| crystal | space group | theory | magnetization M [Bohr magnetons per atom] | experiment |
|---|---|---|---|---|
| VPdCu | P4/nmm | r²SCAN | 0.19 | - |
| Ca2PtPuO6 | C2/m | r²SCAN+U | 0.20 | - |
| LiO5PV | P-1, triclinic | r²SCAN+U | 0.00 | - |
| BaSrRhO3 | C2/m | r²SCAN | 0.17 | - |
| U2Co3Al | P63/mmc | r²SCAN | 0.00 | - |
| Ba4CuZn4 | P4_2/nmc, tetragonal | r²SCAN+rVV10 | 0.00 | - |
| LaTiZr | P4/nmm, tetragonal | r²SCAN | 0.00 | - |
| RhSbY4 | C2/c, monoclinic | r²SCAN | 0.00 | - |
| CsAgF3 | I4/mcm | r²SCAN | 0.00 | - |
| A15 HgTi3 | - | r²SCAN | 0.00 | - |
| Br8CsNpSn2 | P-1, triclinic | r²SCAN+rVV10 | 0.33 | - |
| Co7Si2Y3 | R-3m, rhombohedral | r²SCAN | 0.00 | - |
| Gd2Ge5Ir3 | Ibam, orthorhombic | r²SCAN | 0.00 | - |
| IrMgO6Pb2 | P2_1/c, monoclinic | r²SCAN | 0.00 | - |
| MnNa3S8V3 | R-3m, rhombohedral | r²SCAN | 0.60 | - |
| Hg2O6PdPu | C2/m, monoclinic | r²SCAN | 0.00 | - |
| CoGaMn4N2 | P-6m2, hexagonal | r²SCAN | 0.00 | - |
| Pd2Pt6V | C2/m, monoclinic | r²SCAN | 0.00 | - |
| B4CaFe4 | P4_2/n, tetragonal | r²SCAN | 0.00 | - |
| Ba2MnO6Re | Fm-3m, cubic | r²SCAN+U | 0.40 | saturation moment per atom = 0.391 μB |
| Ca2CoPt3Si4 | P-4m2, tetragonal | r²SCAN | 0.00 | - |
| La3SbAs | Pnma | r²SCAN+rVV10 | 0.00 | - |
| F6Hg3Mo | C2/m, monoclinic | r²SCAN+U+rVV10 | 0.10 | - |
| Co4NiIr4 | I4/mmm | r²SCAN | 0.00 | - |
| Ir4Sc7Y3 | C2/m, monoclinic | r²SCAN | 0.00 | - |
| ZrCl | P-3m1 | r²SCAN+rVV10 | 0.07 | - |
| K2UBr5 | Pnma | r²SCAN+U | 0.38 | - |
| Co2Fe8Ge | C2/m, monoclinic | r²SCAN | 2.27 | - |
| ScCoCu | Imma | r²SCAN | 0.29 | - |
| GdNiO3Rb | Cmcm, orthorhombic | r²SCAN+U | 0.00 | - |
| Cl8KMgPu2 | P2/m, monoclinic | r²SCAN+rVV10 | 0.92 | - |
| GdInZn | P6_3/mmc, hexagonal | r²SCAN | 2.51 | - |